formula; space group; system; functional; remark; volume [Å³/atom]; experimental value
NbW2Mo4; C2/m; -1.6% uniaxial strain along [001]; PET-MAD-S 1.6 (machine-learned potential); -; 16; -
ScPt3Ge; P4mm; -; HSE12s; -; 18; -
Nb5B6; Cmmm; -0.5% biaxial strain in the (001) plane; MACE-MPA-0 (machine-learned potential); -; 11; -
nickel(II) selenate; Cmcm; -; PBEsol+U; not the ground state; 11; volume 11.58 Å³/atom (diffraction)
Sr2Pt3LiSb4; P-4m2; -; PET-OMat-S (machine-learned potential); -; 24; -
PtSSe; P3m1; -1.5% biaxial strain in the (0001) plane; rev-vdW-DF2; -; 19; -
Ti3Sb; Pm-3n; -2.4% biaxial strain in the (001) plane; PET-OMat-S (machine-learned potential); -; 17; unstrained Ti3Sb (Pm-3n): volume 17.76 Å³/atom (diffraction)
Nb2SiC; P6_3/mmc; -1% biaxial strain in the (0001) plane; DFT-r2SCAN; -; 14; -
RhLi7; Fm-3m; -; SCAN+rVV10; -; 15; -
Cd5Pb3S7Te; Cm; -; DFT-r2SCAN; -; 28; -
TiMoCo6; I4/mmm; -; EAM (force field); -; 12; -
In2SnBr4; C2/m; -; DFT-PBEsol; -; 37; -